Computed values

crystal	space group	case	method	result	observed
Hg₃V₂O₆	P1̄, no. 2	-	DFT (r2SCAN)	net spin moment 0.0 Bohr magnetons per atom	-
GeB₂As₄O₁₁	C2, no. 5	-	hybrid DFT (HSE06)	cell volume per atom 16 Å3/atom	-
LiCuSb	F4̄3m, no. 216	-	DFT (PBEsol)	compression modulus 67 GPa	-
Ti6Ta2O	I4/mmm	-	DFT (r2SCAN)	crystal density 7.73 g/cc; ΔE vs. competing phases 80 meV per atom; crystal binding energy relative to isolated atoms 5.82 eV/atom; density of states at the Fermi energy 1.10 per eV per atom	-
calcium metagermanate perovskite	Pnma, no. 62	-	hybrid DFT (HSE06)	net spin moment 0.0 Bohr magnetons per atom	-
CdZnSi2As4	I-4	-	r2SCANh	ε_inf 10.41; lowest optical phonon frequency at Γ 65 cm^-1; top of the phonon spectrum at Γ with the LO–TO correction applied 411 cm^-1	-
RhSeBr	R3m, no. 160	-	vdW-DF-cx	net spin moment 0.0 Bohr magnetons per atom	-
TbMo₅ReSe₂S₆	P1, no. 1	-	DFT (r2SCAN)	compression modulus 84 GPa	-
Ag₅Ta₃F₂₀	Cmm2, no. 35	-	G0W0@r2SCAN	electron energy at the onset of rapid impact ionization from G0W0 10.1 eV; one-shot GW lifetime of electrons 15 eV above the bottom of the conduction band 2.74 fs; computed G₀W₀ bandgap E_g entering the impact ionisation rates 4.86 eV	-
Sc2ZrO5	Cmcm	temperature: 300	hybrid DFT (HSE06)	κ_L,c (300 K, BTE, HSE06) 14.92 W/mK	-
ordered Mg₀.₆Hg₀.₁Zn₀.₃	P6₃mc, no. 186	-	DFT (r2SCAN)	ratio of the two largest principal plasma energies (smaller/larger) 1; flat-surface solar absorptance 20 %; T_vis (daylight, 10 nm thick film) 17 %; plasmonic figure of merit −ε′/ε″ at 300 nm 2.62; 300 nm reflectivity 80 %; reflectance difference between polarizations at 300 nm 1 points	-
La₂CuFeO₆	R3̄, no. 148	-	HSE06 with independent particles, at long wavelengths	Δn(ω→0) (IPA on HSE06 bands) 0.072; static refractive index (HSE06, independent-particle approximation) 2.59	-
Re₂Os	R3m, no. 160	-	vdW-DF-cx	net spin moment 0.0 Bohr magnetons per atom	-
Nd₂BeO₄	Pna2₁, no. 33	temperature: 300	DFT (r2SCAN)	four-phonon contribution to the total scattering rate of heat-carrying phonons at 300 K (BTE, r2SCAN) 18.0 %; phonon mean free path at 50% cumulative lattice thermal conductivity at 300 K (BTE, r2SCAN) 1.6 nm	-
LaInSb2	P21/m	-	DFT (PBEsol)	line resistivity at 8 nm linewidth and 300 K (square cross-section, spin-orbit effects included) 42.0 μΩ cm	-
titanium(III) oxide	Pbcn, no. 60	-	r2SCAN+U	computed E_P at the smallest direct gap 0.05 eV; computed absorption onset relative to the band gap 0.06 eV; double refraction for 589 nm light 0.151; refractive index n (λ = 589 nm) 2.44	-
aluminum phosphide	Iba2, no. 45	-	DFT (r2SCAN)	shear modulus 46 GPa; E 117 GPa	-
ZnSb₂	Pna2₁, no. 33	-	DFT (r2SCAN)	net spin moment 0.0 Bohr magnetons per atom	-
LiMg2O2F	P-3m1	-	r2SCAN+U	net spin moment 0.0 Bohr magnetons per atom	-
NaSr₂SbO	P4/mmm, no. 123	carriers: both	HSE06 with spin-orbit coupling where it matters, over all directions	conduction-band effective mass 0.21 m_0	-
Ca2Th4P5	P-3m1	-	DFT (r2SCAN)	ρλ figure of merit 25.2 10⁻¹⁶ Ω m²; ρλ figure of merit along the optimum axis 18.3 10⁻¹⁶ Ω m²; (ρλ)_max (worst axis) 102.4 10⁻¹⁶ Ω m²; current spin polarization (I_maj − I_min)/(I_maj + I_min) 0.00 %	-
Ti2GeO6	Pbcn	temperature: 300	Boltzmann equation in the hybrid HSE06	κ_l,avg (HSE06, T = 300 K) 7.08 W/mK; lattice contribution to the thermal conductivity at 300 K, minimized over direction (Boltzmann equation, HSE06 hybrid functional) 6.25 W/mK; κ_L,max/κ_L,min at 300 K (HSE06, BTE) 1.32; mean relative phonon linewidth at 300 K (HSE06) 2.6 %; coherence (tunnelling) conductivity normalised to total κ_L at 300 K (HSE06 + BTE) 15.14 %	-
kappa-gallium oxide	-	-	DD-r2SCANH with spin-orbit coupling	lowest direct band-to-band transition energy minus band gap in DD-r2SCANH 0.00 eV	-
Er₅Hg₂Te₂	Cmce, no. 64	-	DFT (r2SCAN)	hyperbolic window width ΔE 0.00 eV; CIE 1976 a,b chroma 9; CIELAB L* 70; a* -2; b* color value (+ yellow, − blue) 9; lowest of the three principal plasma energies 1.26 eV	-
Ag₂GeTe₃	Cmc2₁, no. 36	-	r2SCAN+rVV10	shear modulus 14 GPa; E 37 GPa	-
MgSi(BO₃)₂	R3̄, no. 148	-	r2SCAN+rVV10	cell volume per atom 8 Å3/atom	-
Nb₂O₃F₃	I2₁3, no. 199	-	DFT (r2SCAN)	root-mean-square Fermi speed ⟨v_F²⟩^(1/2) 3.97 10⁵ m/s	-
CaB2C14	Cmmm	-	r2SCAN, Reuss's bound at 300 K	r2SCAN Reuss-averaged bulk modulus at 300 K 52.4 GPa	-
Sc₃ZnN	Pm3̄m, no. 221	-	DFT (r2SCAN)	compression modulus 114 GPa	-
TaFe₆Ge₆	P6/mmm, no. 191	-	DFT (r2SCAN)	cell volume per atom 14 Å3/atom	-
NaTa3N5	Cmcm	-	DFT (r2SCAN)	cell volume per atom 12 Å3/atom	volume = 11.69 Å³/atom (diffraction)
Pd₃H₂	R3̄c, no. 167	-	DFT (r2SCAN)	shear modulus 35 GPa; E 96 GPa	-